DFT results

α-quartz SiO2 (P3221) (+1% biaxial strain in the (0001) plane, other dimensions held) was studied in HSE06, where its calculated smallest direct gap equals 7.940 eV. Experiment gives unstrained SiO2 (P42/mnm) an optical gap of 8.75 eV (single crystal, 290 K, optical absorption threshold).

Within HSE06@PBE, ZrPbMg2O6 (#225) is found to have a calculated smallest direct gap of 2.168 eV.

Within PBE+U, Ga3NiEu (#221) is found to have a net magnetic moment of 0.47 μB/atom.

matlockite PbFCl (+3% isotropic strain within the (001) plane) was studied in RPBE, where its mean electron effective mass equals 0.47 m_e.

Within PBE, 10H-ZnS (P63mc) (+3% biaxial strain in the (10-10) plane, other dimensions held) is found to have a mean distance to the nearest neighbour of 2.390 Å, a shortest distance from S to its first shell of neighbours of 2.389 Å and a longest distance from S to its first shell of neighbours of 2.420 Å.

Within PBE, tungsten trioxide (#1) ((001)-plane biaxial strain: -2.25%, cell clamped out of plane) is found to have a mean distance to the nearest neighbour of 1.825 Å, a shortest distance from W to its first shell of neighbours of 1.719 Å and a longest distance from W to its first shell of neighbours of 2.020 Å.

Zr2N2ClBr (#25) was studied in PBE (remark: doubtful), where its mean electron effective mass equals 0.49 m_e.

Within r2SCAN, ordered TiSi0.75Ge0.25 (#69) is found to have a density of states within about 0.4 eV of the Fermi level of 0.564 states/eV per atom.

Within PBE, scandium nitride (#194) (starting from the NiAs-type structure) is found to have an elastic Debye temperature of 783.1 K. In experiments on ScN (Fm-3m), the Debye temperature is 721 K.

Within r²SCAN+D3(BJ), half-Heusler AuLiSb is found to have a density of states within about 0.4 eV of the Fermi level of 0.405 states/eV per atom.

Within rVV10, ScB3N4 (#44) (at a pressure of 3 GPa) is found to have a lattice constant a of 2.650 Å, a lattice constant b of 9.099 Å, a lattice constant c of 6.246 Å, a density of 2.942 g/cm³ and a mean distance to the nearest neighbour of 1.497 Å.

Within r2SCAN, ordered In0.5Ga0.5Sb (#166) is found to have a lattice constant a of 4.159 Å, a lattice constant c of 20.75 Å, a density of 6.862 g/cm³ and a mean distance to the nearest neighbour of 2.919 Å.

NaScSn2O6 (I-42m) was studied in SevenNet-l3i5 (machine-learned potential) (remark: without LO-TO splitting), where its highest zone-center phonon frequency equals 752 cm-1.

Cu3Au-type PtNi3 was studied in PBEsol, where its volume equals 11.7 Å³/atom.

Ga7P4As3 (#8) was studied in r2SCAN, where its calculated band gap equals 1.70 eV.

Within PET-OMAD-S (machine-learned potential), ZrTaTi2Si4 (Cmmm) is found to have a shear modulus (Hill average) of 43.27 GPa and a Young's modulus (Hill average) of 117.5 GPa.

Within PBEsol, ZnCd2MgS4 (#8) is found to have a hole mass (harmonic mean over directions) of 0.402 m_e.

Within PBE, ZrTaNb4N6 (P3m1) is found to have a volume of 11.0 Å³/atom.

Within MS2, ordered GeTe0.25Se0.75 (#160) (at a pressure of 2 GPa) is found to have a volume of 22.3 Å³/atom.

ordered In0.2Ga0.8As (#82) was studied in HSE06@PBE, where its calculated band gap equals 0.96 eV. When In0.2Ga0.8As (alloy, F-43m) is measured, the band gap is 1.13 eV (film, 300 K, direct, epitaxial single crystal on (100) GaAs, n = 1e17 to 1e18 cm-3, electroreflectance).

Within PBEsol, NiAl2 (P-3m1) is found to have a lattice constant a of 2.781 Å, a lattice constant c of 6.053 Å, a density of 4.614 g/cm³ and a mean distance to the nearest neighbour of 2.453 Å.

KBiTe2 (R-3m) (on the lattice of TlBiTe2) was studied in PBE, where its bulk modulus equals 31 GPa.

sodium iodide (#225) (+2.4% isotropic strain within the (001) plane) was studied in HSE06@PBE, where its calculated smallest direct gap equals 4.524 eV. In experiments on unstrained NaI (rock salt, Fm-3m), the band gap is 5.9 eV (mostly low-temperature values).

Within r²SCAN+SOC, ScTe (Fm-3m) (on the lattice of ScSe) (remark: without LO-TO splitting) is found to have a highest zone-center phonon frequency of 304 cm-1.

1T-SnSe2 (P-3m1) was studied in PBE+D3(BJ), where its volume equals 25.6 Å³/atom. Experimentally, SnSe2 (P-3m1) has a volume of 25.73 Å³/atom (diffraction).

Ge2N2O (#9) was studied in WC, where its mean electron effective mass equals 0.33 m_e.

Within WC, Al4Pt (#87) is found to have a density of states within about 0.2 eV of the Fermi level of 0.377 states/eV per atom.

CuCo5 (#187) (+3% isotropic strain within the (0001) plane) was studied in PBE, where its volume equals 11.5 Å³/atom.

Within r2SCAN, Y4LaMg5 (#123) (remark: doubtful: it includes the strain energy of another functional's geometry) is found to have a formation energy of -0.12 eV/atom.

Ni2Pd3Co (#38) (+2% isotropic strain within the (001) plane) was studied in PBEsol, where its density of states within about 0.2 eV of the Fermi level equals 1.507 states/eV per atom, its spin polarisation near the Fermi level equals -78.24 %, its largest spin moment on one atom equals 2.009 μB, its energy relative to the unstrained cell equals 9.334 meV/atom and its mean in-plane stress, positive in tension equals 5.865 GPa.

Co4V4N (#44) ([010] axis strained uniaxially by -2%) was studied in PBEsol, where its longest distance from N to its first shell of neighbours equals 1.935 Å and its mean transverse strain equals 0.881 %.

ordered W0.75Mo0.25O3 (#107) (+1.5% isotropic strain within the (100) plane) was studied in PBEsol, where its energy relative to the unstrained cell equals 7.693 meV/atom and its mean in-plane stress, positive in tension equals 5.995 GPa.